How well do first-principles methods describe Li2CO3 (C2/c)?

Band gap
- calculated, HSE06: 6.94 eV
- calculated, PBE: 4.88 eV
- calculated, r2SCAN+D3(BJ): 5.55 eV
- measured: 7.5 eV (optical gap, roughly, between 7.1 and 7.6 eV by the onset's assumed shape, at 295 K, by reflection electron energy loss spectroscopy)

Volume
- calculated, PBE: 9.042 Å³/atom
- calculated, PET-OMat-S (machine-learned potential): 9.06 Å³/atom
- measured: 9.88 Å³/atom (diffraction)
- measured: 9.74 Å³/atom (diffraction)
- measured: 9.73 Å³/atom (diffraction)

Highest zone-center phonon (calculated without LO-TO splitting)
- calculated, PBE: 1451 cm⁻¹
- measured: 1468 cm⁻¹ (powder, ATR infrared spectroscopy)